compound, symmetry, system, method, remark, result, lab value
Sn5SSe3Te, I4mm, +2% uniaxial strain along [001], HSE06, -, "calculated lowest direct band-gap energy E_dir 0.322 eV; strain energy Es 2.370 meV atom⁻¹; σ (uniaxial, tension positive) 1.290 GPa", -
gamma-gallium(II) selenide, R3m, under uniaxial strain of +1.5% in the [11-20] direction, r2SCANh, -, calculated lowest direct band-gap energy E_dir 1.823 eV, unstrained GaSe (R3m): band gap = 2.1 eV (Photoluminescence)
CsH3Cd2S2O10, C2/m, -, HSE06, -, calculated lowest direct band-gap energy E_dir 5.072 eV, -
Li2HgGeS2Se2, Fmm2, (001)-plane biaxial strain: +1%, GW (G0W0 from HSE06), -, calculated lowest direct band-gap energy E_dir 2.734 eV, -
vacancy-ordered double perovskite Rb2SeBr6, Fm-3m, under uniaxial strain of +1.2% in the [111] direction, HSE06, -, "calculated lowest direct band-gap energy E_dir 2.912 eV; hole effective mass mh* harmonically averaged over directions 1.885 m0; strain energy Es 0.148 meV atom⁻¹; σ (uniaxial, tension positive) 0.163 GPa", -
cubic diamond (carbon), -, -, LDA, -, calculated lowest direct band-gap energy E_dir 5.605 eV, "smallest direct gap = 7.02 eV (diamond, single crystal, 295 K, reflectance)"
SnTe2, P21/c, -, HSE06+D3, -, calculated lowest direct band-gap energy E_dir 1.444 eV, -
In4Al2NAs5, P3m1, at 1.5 GPa, TASK, doubtful: the gap is so narrow that the bands may be crossed or inverted, calculated lowest direct band-gap energy E_dir 0.046 eV, -
Ba2GaAgO4, P4/mmm, on the lattice of Ba2ScAgO4, AM05, -, calculated lowest direct band-gap energy E_dir 0.894 eV, -
C2Cl4N3As, Cmcm, keeping the C2Cl4N3P lattice, HISS, -, calculated lowest direct band-gap energy E_dir 4.787 eV, -
GaAl3As2P2, Pm, -, HSE06@PBE, -, calculated lowest direct band-gap energy E_dir 2.126 eV, -
SrSnZr2O6, R3, -, evGW0@r2SCAN, -, calculated lowest direct band-gap energy E_dir 4.584 eV, -